Relaxed structures from a DFT study of 2H-MoS2 (P63/mmc) with Si on 2.08% of the S sites (7.7×10²⁰ cm⁻³); bulk layered crystal, periodic array of neutral dopants, at the undoped r2SCAN+rVV10 lattice

They can include metastable forms, forms that only their symmetry keeps from distorting, and reference structures, such as a clean host or a free molecule. Many lattices were held, and may come from another functional.

A doped cell (24 Mo, 47 S and 1 Si atoms), relaxed in r2SCAN+rVV10 on the undoped crystal's lattice:
72
Lattice="0 10.9923 0 -9.5196 5.4962 0 0 0 12.4361" pbc="T T T"
S -3.172 3.659 1.578
S 0 3.664 1.574
S -7.929 6.406 1.573
S -4.762 6.408 1.576
S -1.586 6.406 1.576
S -6.347 9.156 1.579
S -3.172 9.158 1.576
S 0 9.157 1.578
S -7.934 11.902 1.576
S -4.758 11.904 1.576
S -1.59 11.902 1.573
S -6.347 14.654 1.576
Mo 0 1.828 3.124
Mo -4.759 4.576 3.136
Mo -1.585 4.574 3.14
Mo -6.348 7.324 3.14
Mo -3.173 7.324 3.133
Mo 0 7.325 3.136
Mo -7.934 10.07 3.14
Mo -4.76 10.072 3.136
Mo -1.586 10.074 3.14
Mo -6.346 12.82 3.133
Mo -3.171 12.82 3.14
Mo -7.934 15.57 3.14
S -1.572 0.92 4.698
S 0 3.643 4.699
S -3.173 3.66 4.694
S -7.948 6.417 4.699
S -4.758 6.408 4.691
S -1.587 6.41 4.691
S -6.346 9.156 4.694
S -3.174 9.155 4.691
S 0 9.156 4.694
S -7.932 11.906 4.691
S -4.761 11.904 4.691
S -6.346 14.651 4.691
S -4.77 4.589 7.75
S -1.602 4.598 7.737
S -6.319 7.338 7.737
S -3.169 7.33 7.749
S -7.91 10.094 7.737
S -4.742 10.086 7.75
S -1.587 10.053 7.737
S -6.343 12.826 7.75
S -3.193 12.834 7.737
S -7.925 15.549 7.737
Si -9.515 7.329 7.782
S -9.516 12.81 7.75
Mo -3.183 3.673 9.294
Mo -7.878 6.384 9.287
Mo -4.752 6.423 9.308
Mo -1.593 6.413 9.309
Mo -9.516 9.22 9.287
Mo -6.329 9.17 9.294
Mo -3.164 9.154 9.309
Mo -7.92 11.909 9.309
Mo -4.76 11.919 9.309
Mo -1.634 11.88 9.286
Mo -9.516 14.642 9.295
Mo -6.348 14.649 9.309
S -9.516 7.33 10.789
S -3.183 1.851 10.863
S -4.762 4.585 10.862
S -1.605 4.584 10.864
S -6.329 7.348 10.864
S -3.17 7.329 10.869
S -7.907 10.08 10.864
S -4.75 10.081 10.862
S -1.574 10.057 10.864
S -9.516 12.818 10.862
S -6.343 12.826 10.87
S -7.938 15.553 10.864
